Simulation summary

ZrNb2Mn in P4/mmm, +3% uniaxial strain along [110] by r²SCAN -> volume 17.4 Å³ per atom
Hg4Mg3Se7 in No. 160 by PBEsol -> volume 27.7 Å³ per atom
CuNiAl12 in R-3 by r²SCAN -> volume 15.0 Å³ per atom
O6P4S in No. 14, P = 2 GPa by r2SCAN+D3(BJ) -> volume 14.3 Å³ per atom
ordered Mg0.5Cd0.5PbO2 in No. 25 by r2SCAN+D3(BJ) -> volume 17.3 Å³ per atom
C20H16Br2 in No. 2 by rVV10 -> volume 10.2 Å³ per atom [experiment: volume 10.60 Å³/atom (133 K, diffraction)]
O4Ru in No. 15, P = 1 GPa by HSE06+D3 -> volume 15.1 Å³ per atom
ordered Ti1.5Hf1.5V in No. 71, P = 4 GPa by PET-OMAD-S (machine-learned potential) -> volume 16.7 Å³ per atom